First-principles data

HgGeS in P3m1 (-1.2% biaxial strain in the (0001) plane) was studied in r2SCAN+rVV10, where its lattice parameter along the a axis equals 3.397 Å, its lattice constant c equals 7.413 Å, its volumetric mass density equals 6.843 g/cm^3, its average nearest-neighbor distance ⟨dNN⟩ equals 2.726 Å, its shortest Ge–neighbor distance in the first coordination shell equals 2.390 Å and its maximum first-shell bond length around germanium equals 2.390 Å.
trigonal Hf₂Zr₂S₃Se₅ in P3m1, no. 156 (biaxially strained by +3% in the (0001) plane) was studied in r2SCAN+D3(BJ), where its lattice parameter along the a axis equals 3.835 Å, its lattice constant c equals 23.93 Å, its volumetric mass density equals 5.613 g/cm^3, its average nearest-neighbor distance ⟨dNN⟩ equals 2.640 Å, its shortest Hf–neighbor distance in the first coordination shell equals 2.574 Å and its maximum first-shell bond length around hafnium equals 2.699 Å.
Within r2SCAN meta-GGA, RaPbSe2 in R-3m is found to have a lattice parameter along the a axis of 4.615 Å, a lattice constant c of 22.49 Å, a volumetric mass density of 7.099 g/cm^3 and an average nearest-neighbor distance ⟨dNN⟩ of 3.215 Å.
Within r2SCAN meta-GGA, tetragonal ScGaAl₂N₄ in P4̄2m, no. 111 (-1.5% [001] uniaxial strain) is found to have a lattice parameter along the a axis of 4.541 Å, a lattice constant c of 4.503 Å, a volumetric mass density of 4.018 g/cm^3, an average nearest-neighbor distance ⟨dNN⟩ of 1.936 Å, a shortest Ga–neighbor distance in the first coordination shell of 1.975 Å and a maximum first-shell bond length around gallium of 1.975 Å.
tetragonal Sr₄Ti₃O₁₀ in I4/mmm, no. 139 (biaxially strained by +0.8% in the (110) plane) was studied in r2SCAN meta-GGA, where its lattice parameter along the a axis equals 3.911 Å, its lattice constant c equals 28.37 Å, its volumetric mass density equals 5.006 g/cm^3, its average nearest-neighbor distance ⟨dNN⟩ equals 2.117 Å, its shortest O–neighbor distance in the first coordination shell equals 1.955 Å and its maximum first-shell bond length around oxygen equals 2.004 Å. As measured, unstrained Sr4Ti3O10 (Ruddlesden-Popper, I4/mmm) has a = 3.9, c = 28.1 Å.
trigonal K₂ThBr₆ in P3̄1m, no. 162 was studied in r2SCAN+D3(BJ), where its lattice parameter along the a axis equals 8.045 Å, its lattice constant c equals 6.392 Å, its volumetric mass density equals 3.660 g/cm^3, its average nearest-neighbor distance ⟨dNN⟩ equals 2.945 Å, its shortest K–neighbor distance in the first coordination shell equals 3.270 Å and its maximum first-shell bond length around potassium equals 3.270 Å.
trigonal BeCd₂Te₃ in P3m1, no. 156 was studied in r2SCAN meta-GGA, where its lattice parameter along the a axis equals 4.413 Å, its lattice constant c equals 22.02 Å, its volumetric mass density equals 5.516 g/cm^3 and its average nearest-neighbor distance ⟨dNN⟩ equals 2.644 Å.
Within r2SCAN+rVV10, MoN2F4 in P-1 (at 2 GPa) is found to have a lattice parameter along the a axis of 3.253 Å, a unit cell dimension b of 4.274 Å, a lattice constant c of 7.122 Å, a volumetric mass density of 3.383 g/cm^3, an average nearest-neighbor distance ⟨dNN⟩ of 1.684 Å and a shortest N–neighbor distance in the first coordination shell of 1.093 Å.
trigonal Y₂ZrN₃ in P3̄m1, no. 164 (at 4 gigapascals) was studied in r2SCAN meta-GGA, where its lattice parameter along the a axis equals 3.345 Å, its lattice constant c equals 8.267 Å, its volumetric mass density equals 6.449 g/cm^3, its average nearest-neighbor distance ⟨dNN⟩ equals 2.344 Å, its shortest Y–neighbor distance in the first coordination shell equals 2.386 Å and its maximum first-shell bond length around yttrium equals 2.434 Å.
HfZr2O6 in Cm was studied in r2SCAN meta-GGA, where its lattice parameter along the a axis equals 15.12 Å, its unit cell dimension b equals 3.254 Å, its lattice constant c equals 4.985 Å, its volumetric mass density equals 6.186 g/cm^3, its average nearest-neighbor distance ⟨dNN⟩ equals 2.091 Å and its angle β between the conventional lattice vectors a and c equals 90.07 °.
Within HSE06+D3, monoclinic ordered MgCl₀.₅I₁.₅ in Pm, no. 6 is found to have a lattice parameter along the a axis of 6.975 Å, a unit cell dimension b of 4.045 Å, a lattice constant c of 6.953 Å, a volumetric mass density of 3.936 g/cm^3, an average nearest-neighbor distance ⟨dNN⟩ of 2.728 Å and a mean bond length at the Cl site for 3-fold coordination of 2.586 Å.
Sc6AgAuIn4 in I4/mmm was studied in r2SCAN meta-GGA (remark: doubtful: the k-mesh, or the interpolation on it, may be too coarse), where its lattice parameter along the a axis equals 4.756 Å and its lattice constant c equals 22.78 Å.
Within GGA-PBEsol, orthorhombic Cs₂AgCuTe₂ in Amm2, no. 38 is found to have a lattice parameter along the a axis of 11.18 Å, a unit cell dimension b of 4.620 Å, a lattice constant c of 7.988 Å, a volumetric mass density of 5.574 g/cm^3, an average nearest-neighbor distance ⟨dNN⟩ of 3.058 Å and a mean bond length at the Cu site for 3-fold coordination of 2.665 Å.
Within r2SCAN meta-GGA, PdNi2Al in P4/mmm (-0.5% uniaxial strain along [001]) is found to have a lattice parameter along the a axis of 3.628 Å, a lattice constant c of 3.704 Å, a volumetric mass density of 8.541 g/cm^3, an average nearest-neighbor distance ⟨dNN⟩ of 2.566 Å, a shortest Al–neighbor distance in the first coordination shell of 2.566 Å and a maximum first-shell bond length around aluminum of 2.592 Å.
Within r2SCAN meta-GGA, rhombohedral SrCaPt₃Zn in R3m, no. 160 (at 10 gigapascals) is found to have a lattice parameter along the a axis of 5.495 Å, a lattice constant c of 12.22 Å, a volumetric mass density of 12.13 g/cm^3, an average nearest-neighbor distance ⟨dNN⟩ of 2.721 Å, a shortest Pt–neighbor distance in the first coordination shell of 2.580 Å and a maximum first-shell bond length around platinum of 3.151 Å.
trigonal LuAl₂Si₂ in P3̄m1, no. 164 (biaxially strained by +0.8% in the (0001) plane) was studied in r2SCAN meta-GGA, where its lattice parameter along the a axis equals 4.197 Å, its lattice constant c equals 6.362 Å, its volumetric mass density equals 4.879 g/cm^3, its average nearest-neighbor distance ⟨dNN⟩ equals 2.582 Å, its shortest Si–neighbor distance in the first coordination shell equals 2.500 Å and its maximum first-shell bond length around silicon equals 2.514 Å.
Within r2SCAN meta-GGA, Sn2GeSi in R3m is found to have a lattice parameter along the a axis of 4.292 Å, a lattice constant c of 21.02 Å, a volumetric mass density of 5.024 g/cm^3, an average nearest-neighbor distance ⟨dNN⟩ of 2.617 Å, a shortest Si–neighbor distance in the first coordination shell of 2.606 Å and a maximum first-shell bond length around silicon of 2.619 Å.
Within r2SCAN meta-GGA, tetragonal ordered In₀.₂Al₀.₈Sb in I4̄m2, no. 119 (biaxially strained by -0.8% in the (001) plane) is found to have a lattice parameter along the a axis of 4.385 Å, a lattice constant c of 31.48 Å, a volumetric mass density of 4.561 g/cm^3, an average nearest-neighbor distance ⟨dNN⟩ of 2.686 Å, a shortest Sb–neighbor distance in the first coordination shell of 2.667 Å and a maximum first-shell bond length around antimony of 2.797 Å.
Within r2SCAN meta-GGA, hexagonal titanium(II) sulfide in P6̄m2, no. 187 is found to have a lattice parameter along the a axis of 3.266 Å, a lattice constant c of 3.211 Å, a volumetric mass density of 4.473 g/cm^3 and an average nearest-neighbor distance ⟨dNN⟩ of 2.477 Å. In the lab, TiS (P-6m2) shows a = 3.287, c = 3.21 Å (powder). In the lab, TiS (P63/mmc) shows a density of 4.57 g/cm³ (x-ray).
Within r2SCAN meta-GGA, CuGaO2 in C2/m is found to have a lattice parameter along the a axis of 5.153 Å, a unit cell dimension b of 2.973 Å, a lattice constant c of 5.984 Å, a volumetric mass density of 6.252 g/cm^3, an average nearest-neighbor distance ⟨dNN⟩ of 1.890 Å and a mean bond length at the Cu site for 2-fold coordination of 1.856 Å. As measured, CuGaO2 (R-3m) has a density of 6.034 g/cm³ (X-ray).
Within r2SCAN meta-GGA, tetragonal Ti₆Ga₂C in P4/mmm, no. 123 (+1% [001] uniaxial strain) is found to have a lattice parameter along the a axis of 4.116 Å, a lattice constant c of 8.059 Å, a volumetric mass density of 5.335 g/cm^3, an average nearest-neighbor distance ⟨dNN⟩ of 2.419 Å, a shortest C–neighbor distance in the first coordination shell of 2.058 Å and a maximum first-shell bond length around carbon of 2.123 Å.
In2BiSbS6 in Pmn21 (+0.75% biaxial strain in the (100) plane) was studied in HSE06 hybrid DFT, where its lattice parameter along the a axis equals 3.875 Å, its unit cell dimension b equals 9.450 Å, its lattice constant c equals 13.74 Å, its volumetric mass density equals 4.970 g/cm^3, its average nearest-neighbor distance ⟨dNN⟩ equals 2.551 Å and its shortest S–neighbor distance in the first coordination shell equals 2.457 Å.
monoclinic tritin tetroxide in P2₁/c, no. 14 (biaxially strained by +2.4% in the (100) plane) was studied in r2SCAN+rVV10, where its lattice parameter along the a axis equals 8.029 Å, its unit cell dimension b equals 4.962 Å, its lattice constant c equals 5.887 Å, its volumetric mass density equals 5.972 g/cm^3, its average nearest-neighbor distance ⟨dNN⟩ equals 2.075 Å and its shortest O–neighbor distance in the first coordination shell equals 2.060 Å.
Within r2SCAN meta-GGA, Nb2MoRu in P4/mmm is found to have a lattice parameter along the a axis of 4.511 Å, a lattice constant c of 3.186 Å, a volumetric mass density of 9.806 g/cm^3 and an average nearest-neighbor distance ⟨dNN⟩ of 2.761 Å.
MgPb4S5 in Immm was studied in r2SCAN meta-GGA, where its lattice parameter along the a axis equals 4.062 Å, its unit cell dimension b equals 5.890 Å, its lattice constant c equals 20.88 Å, its volumetric mass density equals 6.738 g/cm^3 and its average nearest-neighbor distance ⟨dNN⟩ equals 2.820 Å.
Within r2SCAN meta-GGA, orthorhombic ordered Ga₀.₁₂₅Al₀.₈₇₅N in Cmmm, no. 65 (biaxially strained by -2% in the (001) plane) is found to have a lattice parameter along the a axis of 5.627 Å, a unit cell dimension b of 15.92 Å, a lattice constant c of 2.888 Å, a volumetric mass density of 4.758 g/cm^3, an average nearest-neighbor distance ⟨dNN⟩ of 1.977 Å and a shortest Al–neighbor distance in the first coordination shell of 1.961 Å.
β-Ga2O3 in C2/m (+1% uniaxial strain along [010]) was studied in r2SCAN meta-GGA, where its lattice parameter along the a axis equals 12.19 Å, its unit cell dimension b equals 3.069 Å, its lattice constant c equals 5.809 Å, its volumetric mass density equals 5.900 g/cm^3, its average nearest-neighbor distance ⟨dNN⟩ equals 1.862 Å and its shortest O–neighbor distance in the first coordination shell equals 1.834 Å. Measurements on Ga2O3 (C2/m) find a = 4.982, c = 13.433 Å (298 K, on the paper's own axes). Measurements on unstrained Ga2O3 (beta, C2/m) find a density of 5.88 g/cm³.
Within r2SCAN meta-GGA, trigonal In₂AlAsSb₂ in P3m1, no. 156 (biaxially strained by -1% in the (0001) plane) is found to have a lattice parameter along the a axis of 4.393 Å, a lattice constant c of 21.90 Å, a volumetric mass density of 5.217 g/cm^3, an average nearest-neighbor distance ⟨dNN⟩ of 2.659 Å, a shortest In–neighbor distance in the first coordination shell of 2.647 Å and a maximum first-shell bond length around indium of 2.833 Å.
Within r2SCAN meta-GGA, Laves phase CsBi2 in Fd-3m is found to have a lattice parameter along the a axis of 9.792 Å, a volumetric mass density of 7.793 g/cm^3 and an average nearest-neighbor distance ⟨dNN⟩ of 3.661 Å. In the lab, it shows a = 9.76 Å (C15 Cu2Mg type).
triclinic CuAuCdGeS₃Te in P1, no. 1 (at 4 gigapascals) was studied in HSE06 hybrid DFT, where its lattice parameter along the a axis equals 5.713 Å, its lattice constant c equals 6.678 Å, its volumetric mass density equals 6.356 g/cm^3, its average nearest-neighbor distance ⟨dNN⟩ equals 2.329 Å, its shortest Cu–neighbor distance in the first coordination shell equals 2.265 Å and its maximum first-shell bond length around copper equals 2.579 Å.
Pb6CdSTe6 in R3m (-0.75% biaxial strain in the (0001) plane) was studied in HSE06 hybrid DFT, where its lattice parameter along the a axis equals 4.475 Å, its lattice constant c equals 77.72 Å, its volumetric mass density equals 7.957 g/cm^3, its average nearest-neighbor distance ⟨dNN⟩ equals 3.149 Å, its shortest Pb–neighbor distance in the first coordination shell equals 3.024 Å and its maximum first-shell bond length around lead equals 3.247 Å.
rhombohedral ScCuTe₂ in R3m, no. 160 was studied in GGA-PBEsol, where its lattice parameter along the a axis equals 4.138 Å, its lattice constant c equals 20.65 Å, its volumetric mass density equals 5.918 g/cm^3 and its average nearest-neighbor distance ⟨dNN⟩ equals 2.606 Å.